Simulation summary

Q: What does PBEsol give for RuWO5 [Amm2] (+2.25% biaxial strain in the (010) plane)?
A: The DOS within ~0.2 eV of EF is 0.304 states/eV per atom, the E_strained − E_unstrained is 19.74 meV per atom and the mean in-plane stress σ∥ (positive = tensile) is 10.82 GPa.

Task: estimate the rSCAN result for TaWSe2Te2 [P3m1, trigonal].
Answer: DOS within ~0.2 eV of EF 0.481 states/eV per atom

Q: What does TPSS give for KZn2 [Fd-3m, cubic] (remark: doubtful)?
A: The DOS within ~0.2 eV of EF is 0.524 states/eV per atom.

Q: What does PBE give for Ti [P6/mmm]?
A: The DOS within ~0.2 eV of EF is 0.965 states/eV per atom.

Task: estimate the optB88-vdW result for a sheet of MoReSe4 (+2.25% uniaxial strain along a shortest lattice vector).
Answer: DOS within ~0.2 eV of EF 0.573 states/eV per atom

Q: What does LDA give for RuIr [P4/mmm] (on the lattice of NbIr)?
A: The DOS within ~0.2 eV of EF is 1.141 states/eV per atom and the ⟨vF⟩ is 5.785 10⁵ m/s.

Task: estimate the PBEsol+U result for WRuO4 [Cmmm, orthorhombic] (at 8 GPa).
Answer: DOS within ~0.2 eV of EF 0.432 states/eV per atom

Task: estimate the PBE result for AgGaHf2O6 [P4/mmm] (on the lattice of AgGaTi2O6).
Answer: DOS within ~0.2 eV of EF 0.332 states/eV per atom

Q: What does revPBE+SOC give for Pd [Fm-3m] (+2% biaxial strain in the (001) plane)?
A: The DOS within ~0.2 eV of EF is 2.023 states/eV per atom and the ⟨vF⟩ is 2.940 10⁵ m/s.

Q: What does PBE give for Ni [Fm-3m]?
A: The DOS within ~0.2 eV of EF is 1.700 states/eV per atom, the ⟨vF⟩ is 2.838 10⁵ m/s, the DOS spin polarization near EF is -79.87 % and the maximum local spin moment is 0.709 Bohr magnetons.
In the lab, it shows an ordered moment of 0.6 μB (for Ni, reduced to saturation at 0 K).

Q: What does rSCAN give for NbWIr6 [P-6m2, hexagonal] (-1% uniaxial strain along [0001])?
A: The DOS within ~0.2 eV of EF is 0.420 states/eV per atom.

Task: estimate the RPBE result for Li6NBi [P-6m2, hexagonal] (on the lattice of Li6NSb).
Answer: DOS within ~0.2 eV of EF 0.041 states/eV per atom